## CdMnO2 (No. 156)
PET-OMat-S (machine-learned potential) results
remark: without LO-TO splitting
highest phonon wavenumber at q = 0 (without LO–TO splitting): 479 cm⁻¹

## In3Bi (No. 225), keeping the Li3Bi lattice
PBE results
remark: without LO-TO splitting
highest phonon wavenumber at q = 0 (without LO–TO splitting): 168 cm⁻¹

## HfTa2N3 (P-3m1)
MACE-MPA-0 (machine-learned potential) results
remark: without LO-TO splitting
highest phonon wavenumber at q = 0 (without LO–TO splitting): 500 cm⁻¹

## aragonite-type lanthanum borate, P = 3 GPa
PBEsol results
remark: without LO-TO splitting
highest phonon wavenumber at q = 0 (without LO–TO splitting): 1373 cm⁻¹

## ordered CdS0.625Se0.375 (No. 156)
PBEsol results
remark: without LO-TO splitting
highest phonon wavenumber at q = 0 (without LO–TO splitting): 290 cm⁻¹

## LaIrSi3 (I4mm), -2.25% biaxial strain in the (110) plane, other dimensions held
MACE-MPA-0 (machine-learned potential) results
remark: without LO-TO splitting
highest phonon wavenumber at q = 0 (without LO–TO splitting): 401 cm⁻¹

## purple gold (AuAl2), +0.5% uniaxial strain parallel to [111]
PET-OMAD-S (machine-learned potential) results
remark: without LO-TO splitting
highest phonon wavenumber at q = 0 (without LO–TO splitting): 259 cm⁻¹

## ordered W0.5Mo0.5O3 (No. 99), P = 1.5 GPa
PBE results
remark: without LO-TO splitting
highest phonon wavenumber at q = 0 (without LO–TO splitting): 995 cm⁻¹

## VWC2 (Pmm2)
PBEsol results
remark: without LO-TO splitting
highest phonon wavenumber at q = 0 (without LO–TO splitting): 649 cm⁻¹

## hexagonal sodium phosphide, keeping the Na3As lattice
PBEsol results
remark: without LO-TO splitting
highest phonon wavenumber at q = 0 (without LO–TO splitting): 210 cm⁻¹

## α-molybdenum diboride (No. 191), [0001], [11-20] shear strain component = +0.75%
MACE-MPA-0 (machine-learned potential) results
remark: without LO-TO splitting
highest phonon wavenumber at q = 0 (without LO–TO splitting): 769 cm⁻¹

## HfWO5 (No. 6)
PET-MAD-S 1.6 (machine-learned potential) results
remark: without LO-TO splitting
highest phonon wavenumber at q = 0 (without LO–TO splitting): 914 cm⁻¹

## Cd3Zn3S5Se (No. 156)
PET-OMat-S (machine-learned potential) results
remark: without LO-TO splitting
highest phonon wavenumber at q = 0 (without LO–TO splitting): 317 cm⁻¹

## ScInO3 (No. 161), (10-10) plane strained biaxially by +1%, remaining dimensions unchanged
MACE-MPA-0 (machine-learned potential) results
remark: without LO-TO splitting
highest phonon wavenumber at q = 0 (without LO–TO splitting): 588 cm⁻¹

## CoPtAl2 (No. 225)
EAM (force field) results
remark: without LO-TO splitting
highest phonon wavenumber at q = 0 (without LO–TO splitting): 261 cm⁻¹

## SiO2 (silicon dioxide) (No. 141)
PBEsol results
remark: without LO-TO splitting
highest phonon wavenumber at q = 0 (without LO–TO splitting): 922 cm⁻¹
observed: SiO2 (rutile (stishovite), P42/mnm): highest zone-centre phonon 967 cm⁻¹ (Raman scattering)